Calculated properties

Crystal  Symmetry  Method  Remark  Result  experiment
tetragonal La₂Nb₂O₅S₂  I4/mmm, No. 139  HSE06  -  largest absolute integrated magnetization in any Nb atomic sphere 0.34 Bohr magnetons; largest absolute integrated magnetization in any O atomic sphere 0.10 Bohr magnetons  -
trigonal BiMnO₆Pa  P312, No. 149  HSE06  -  largest absolute integrated magnetization in any Mn atomic sphere 2.64 Bohr magnetons  -
tetragonal BaMn₂NdO₅  P4/mmm, No. 123  HSE06  4f moments left out  largest absolute integrated magnetization in any Mn atomic sphere 3.71 Bohr magnetons  -
C4H14N2O10S2V  P-1  HSE06  -  largest absolute integrated magnetization in any V atomic sphere 0.71 Bohr magnetons; largest absolute integrated magnetization in any O atomic sphere 0.12 Bohr magnetons  -
Na2LiCrBr6  R3  HSE06  -  largest absolute integrated magnetization in any Cr atomic sphere 2.95 Bohr magnetons  -
orthorhombic C₆H₂Cl₄InN₂S₄  Cmcm, No. 63  HSE06  -  largest absolute integrated magnetization in any N atomic sphere 0.20 Bohr magnetons  -
MgFeF5  C2/c  HSE06  -  largest absolute integrated magnetization in any Fe atomic sphere 4.10 Bohr magnetons; largest absolute integrated magnetization in any F atomic sphere 0.10 Bohr magnetons  -
rhombohedral AuNiSe₂  R-3m, No. 166  HSE06  -  largest absolute integrated magnetization in any Ni atomic sphere 1.16 Bohr magnetons  -
Ca8Zn3CoSi8O28  P-4  HSE06  -  largest absolute integrated magnetization in any Co atomic sphere 2.51 Bohr magnetons  -
monoclinic AgNiSe₃  C2/m, No. 12  HSE06  -  largest absolute integrated magnetization in any Ni atomic sphere 1.15 Bohr magnetons  -
triclinic CuO₇P₂Zn  P-1, No. 2  HSE06  -  largest absolute integrated magnetization in any Cu atomic sphere 0.79 Bohr magnetons  -
monoclinic Cl₆Mn₂Zn  C2/c, No. 15  HSE06  -  largest absolute integrated magnetization in any Mn atomic sphere 4.40 Bohr magnetons  -
monoclinic Ba₃CaCu₆La₂O₁₃  Cm, No. 8  HSE06  -  largest absolute integrated magnetization in any Cu atomic sphere 0.69 Bohr magnetons  -
monoclinic O₄V₂Zn  Cm, No. 8  HSE06  -  largest absolute integrated magnetization in any V atomic sphere 1.52 Bohr magnetons  O4V2Zn (Fd-3m): ordered moment = 0.65 μB (for V, in the slightly tetragonal phase below 51 K, at 1.8 K, by neutron diffraction, on a powder)
KAcCoO4  P21/m  HSE06  -  largest absolute integrated magnetization in any Co atomic sphere 3.04 Bohr magnetons; largest absolute integrated magnetization in any O atomic sphere 0.43 Bohr magnetons  -
Cu3GaF8  C2  HSE06  -  largest absolute integrated magnetization in any Cu atomic sphere 0.81 Bohr magnetons  -
monoclinic O₁₂TaTi₅  C2/m, No. 12  HSE06  -  largest absolute integrated magnetization in any Ti atomic sphere 0.33 Bohr magnetons  -
orthorhombic RuS₄Ta  Pmn2₁, No. 31  HSE06  -  largest absolute integrated magnetization in any Ru atomic sphere 0.66 Bohr magnetons  -
rhombohedral Br₆GeMnTl₂  R-3, No. 148  HSE06  -  largest absolute integrated magnetization in any Mn atomic sphere 4.52 Bohr magnetons  -
monoclinic Ir₃O₈Sr₂  C2/m, No. 12  HSE06  -  largest absolute integrated magnetization in any Ir atomic sphere 0.46 Bohr magnetons; largest absolute integrated magnetization in any O atomic sphere 0.17 Bohr magnetons  -
orthorhombic NaO₄PdSn  Imma, No. 74  HSE06  -  largest absolute integrated magnetization in any Pd atomic sphere 0.56 Bohr magnetons; largest absolute integrated magnetization in any O atomic sphere 0.14 Bohr magnetons  -
Ni2VS3  P21/m  HSE06  -  largest absolute integrated magnetization in any V atomic sphere 1.34 Bohr magnetons; largest absolute integrated magnetization in any Ni atomic sphere 0.95 Bohr magnetons; largest absolute integrated magnetization in any S atomic sphere 0.22 Bohr magnetons  -
NiCo2O4  Imma  HSE06  -  largest absolute integrated magnetization in any Ni atomic sphere 1.65 Bohr magnetons  -
RbMgUBr6  P-31c  HSE06  -  largest absolute integrated magnetization in any U atomic sphere 2.79 Bohr magnetons  -
Sr2CoWO6  P21/c  HSE06  -  largest absolute integrated magnetization in any Co atomic sphere 2.64 Bohr magnetons  ordered moment = 2.35 μB (powder, for Co, 4 K, neutron diffraction)
Bi6ZrO12  R-3  HSE06  -  largest absolute integrated magnetization in any O atomic sphere 0.17 Bohr magnetons  -
trigonal K₃MnO₉Re₂  P-3m1, No. 164  HSE06  -  largest absolute integrated magnetization in any Mn atomic sphere 4.19 Bohr magnetons; largest absolute integrated magnetization in any Re atomic sphere 0.17 Bohr magnetons  -
Li4MnPdO6  C2  HSE06  -  largest absolute integrated magnetization in any Mn atomic sphere 2.65 Bohr magnetons  -
C10H14Cu2N4O8  P-1  HSE06  -  largest absolute integrated magnetization in any Cu atomic sphere 0.76 Bohr magnetons  -
Rb3YF7  Cm  HSE06  -  largest absolute integrated magnetization in any F atomic sphere 0.48 Bohr magnetons  -
cubic H₆Sr₂Tc  Fm-3m, No. 225  HSE06  -  largest absolute integrated magnetization in any Tc atomic sphere 0.43 Bohr magnetons  -
triclinic Cl₆Li₂MnRb  P1, No. 1  HSE06  -  largest absolute integrated magnetization in any Mn atomic sphere 3.75 Bohr magnetons  -